tetragonal Li3CuO3 (P42/mnm, tetragonal), spin polarisation off
functional: r2SCAN+U
incompressibility: 86 GPa

hexagonal Re2C (P63/mmc, hexagonal)
functional: r²SCAN
incompressibility: 425 GPa
experiment: bulk modulus 375 GPa (single crystal, single-crystal XRD under compression)

KLi2As (Pmmn)
functional: r²SCAN
incompressibility: 22 GPa

orthorhombic CaAuTl (Cmcm, orthorhombic)
functional: r²SCAN
incompressibility: 46 GPa

orthorhombic BaAg2SiS4 (I222, orthorhombic)
functional: r²SCAN
incompressibility: 45 GPa

half-Heusler YPtBi
functional: r²SCAN
incompressibility: 97 GPa

tetragonal NaNi4P3 (P4/mmm, tetragonal)
functional: r²SCAN
incompressibility: 144 GPa

TiMoAs2 (Pmc21)
functional: r²SCAN
incompressibility: 143 GPa

Ruddlesden-Popper Sr3Fe2O6 (I4/mmm, tetragonal)
functional: r2SCAN+U
incompressibility: 122 GPa

FeRh2Cd (P4/mmm)
functional: r²SCAN
incompressibility: 178 GPa

tetragonal Pd5InAs (P4/mmm, tetragonal)
functional: r2SCAN+rVV10
incompressibility: 170 GPa

monoclinic Ag2SiS3 (P21/c, monoclinic)
functional: r2SCAN+rVV10
incompressibility: 47 GPa